First-principles data

| Crystal | Symmetry | System | Functional | ΔEf [eV/atom] | expt. |
|---|---|---|---|---|---|
| SnBaS₃ | Imma, #74 | - | r2SCAN meta-GGA | -1.22 | - |
| Rh₃Li₅O₈ | R3̄m, #166 | - | r2SCAN meta-GGA | -1.55 | - |
| Cs₂SbCl₆ | P3̄m1, #164 | - | r2SCAN meta-GGA | -1.60 | - |
| Co₆Fe₆Sc | R3̄m, #166 | - | r2SCAN meta-GGA | -0.17 | - |
| ReNF | I4/m, #87 | - | DFT (PBE) | -0.55 | - |
| Sc₂S₃ | Immm, #71 | - | r2SCAN+rVV10 | -2.20 | Sc2S3 (Fddd): formation enthalpy -1171.5 kJ/mol, or -2.4284 eV/atom (298 K) |
| K₃NCl₆ | C2/m, #12 | - | r2SCAN meta-GGA | -1.38 | - |
| Li4(N3)Cl3 | C2/m | - | r2SCAN meta-GGA | -1.29 | - |
| RuMg₇Tb₂ | P4/mmm, #123 | - | DFT (PBEsol) | -0.10 | - |
| Co₉Fe₈Th₂ | R3̄m, #166 | - | r2SCAN meta-GGA | -0.07 | - |
| TlSbS₂ | P2₁/c, #14 | - | r2SCAN meta-GGA | -0.41 | - |
| In₂BaSiS₆ | Cc, #9 | - | r2SCAN+rVV10 | -1.16 | - |
| PbPt₂Lu₂ | P4/mbm, #127 | - | DFT (PBE) | -0.99 | - |
| RuMnSr₂O₆ | I4/m, #87 | - | r2SCAN+U | -2.37 | - |
| V₅N₄ | I4/m, #87 | - | r2SCAN meta-GGA | -1.17 | - |
| CuTi₂H₂ | I4/mmm, #139 | - | r2SCAN+D3 | -0.35 | - |
| Na₂YO₅P | P4/nmm, #129 | - | r2SCAN meta-GGA | -2.80 | - |
| NiMgLa₃SrO₈ | Cm, #8 | - | r2SCAN+U | -3.12 | - |
| InAgTe₂ | Pma2, #28 | - | r2SCAN+rVV10 | -0.29 | InAgTe2 (I-42d): formation enthalpy -115.1 kJ/mol (powder, 298 K, solid-state EMF at 420-489 K) |
| Co₃Cd₂O₈ | R3̄m, #166 | - | r2SCAN meta-GGA | -1.17 | - |
| InNi₃Na₄O₈ | C2/m, #12 | - | r2SCAN meta-GGA | -1.46 | - |
| Al₃OsSc₂ | P6₃/mmc, #194 | no spin | r2SCAN meta-GGA | -0.68 | - |
| ScMnC2 | P63/mmc | no spin | r2SCAN meta-GGA | -0.25 | - |
| In₂RhGd | Cmcm, #63 | - | r2SCAN meta-GGA | -0.71 | - |
| PBrCl₈ | Cm, #8 | - | r2SCAN+D4 | -0.49 | - |
| palmierite (K₂PbS₂O₈) | - | - | r2SCAN meta-GGA | -1.85 | - |
| PbPd₂Sb | P6̄m2, #187 | - | DFT-LDA | -0.37 | - |
| RhOs₂Pa₃P₃ | P6̄m2, #187 | - | r2SCAN meta-GGA | -1.07 | - |
| C₄N₂Cl₈ | C2/m, #12 | - | r2SCAN+D4 | 0.07 | - |
| NbRuNa₂O₆ | C2/m, #12 | - | r2SCAN meta-GGA | -2.06 | - |
| Mo₂Li₃N₄ | Pmc2₁, #26 | - | r2SCAN meta-GGA | -0.74 | - |
| GaAu₂Mg | P6₃/mmc, #194 | - | DFT (PBE) | -0.43 | - |